compound, space group, case, theory, remark, calculated VBM–CBM gap [eV], observed
LuPd2Sb, Fm-3m, -, sX-LDA, -, 0.00, -
SrPd2CdAl, I-4m2, -, DFT-HSE06, -, 0.00, -
In2Al5As6Bi, R3m, -, DFT-HSE06, -, 0.00, -
HfZr3O8, P1, -, DFT-r2SCAN, -, 4.40, -
Li2BeSiTe4, P1, ε_biax = +4.5% in the (001) plane, DFT (LDA), -, 0.56, -
Ge2Si3, Imma, -, AM05, -, 0.39, -
Pb3SnHgSe5, R3m, -, evGW0@r2SCAN, -, 0.50, -
Zn4TaNbO9, P3c1, -, DFT-HSE06, -, 4.49, -
Cr3Rh4, I4/mmm, ε_biax = +3% in the (001) plane, DFT-PBEsol, -, 0.00, -
Ba2Sr4N3H3, C2/m, -, DFT (LDA), -, 1.72, -
Au8Zn2Al, C2/m, ε_biax = -2% in the (100) plane, HISS, -, 0.00, -
Lu, P63/mmc, -, DFT-r2SCAN, -, 0.00, "band gap 0 eV (a metal, no gap)"
MgTiF6, P-31c, -, DFT-HSE06, -, 7.02, -
CuAgP2O4, P1, in the unit cell of CuAgAs2O4, evGW0@PBEsol, -, 4.62, -
Sn4CdSe2Te3, R3m, in the unit cell of Pb4CdSe2Te3, DFT-HSE06, -, 0.70, -
V5Al2C3, R-3m, -, r2SCAN+D3(BJ)-ATM, -, 0.00, -
Cr2Te2ClI, Pmm2, in the unit cell of Cr2Se2ClI, DFT-HSE06, -, 0.00, -
Y2AsSb, P-3m1, -, SOGGA, -, 0.00, -
AgHg2GaS2Se2, Cm, -, r2SCAN+rVV10, doubtful: the gap is so narrow that the bands may be crossed or inverted, 0.12, -
Ge2Bi2S5, P-3m1, ε_biax = +1.2% in the (0001) plane, DFT-HSE06, -, 0.91, -
VMnFeMg, P42/mmc, -, DFT-r2SCAN, doubtful, 0.00, -
PtTe2, P21/c, -, DFT-HSE06, -, 0.00, "PtTe2 (layered 1T, P-3m1): band gap 0.5 eV (monolayer, scanning tunneling spectroscopy)"
In4B2P3As3, P3m1, -, GAM, -, 0.00, -
Ga4PAs3, Amm2, -, GW (G0W0 from PBE), -, 1.53, "Ga4PAs3 (alloy, F-43m): band gap 1.72 eV (film, photoluminescence)"
CsCl-type CoSi, Pm-3m, under uniaxial strain of +0.8% in the [001] direction, GW (G0W0 from PBEsol), -, 0.00, -
C26H10F4S4, P21/c, at 0.5 GPa, RS-DDH, -, 3.29, -
SrAu2SiS4, I222, -, DFT-HSE06, -, 2.03, -
AgAlTe2, Amm2, -, DFT (LDA), -, 0.00, AgAlTe2 (I-42d): band gap 2.35 eV
matlockite-type BaFBr, P4/nmm, -, HSEsol, -, 5.91, optical gap 7.6 eV (excitation spectrum threshold)
Fe3Ir2PdNi6, Pmm2, "(001)-plane biaxial strain: +2.4%, cell clamped out of plane", DFT-PBEsol, -, 0.00, -
LaSc2Si4, Immm, -, rSCAN, -, 0.00, -
ZrPt2S2Se4, Cm, -, M06-SX, -, 1.53, -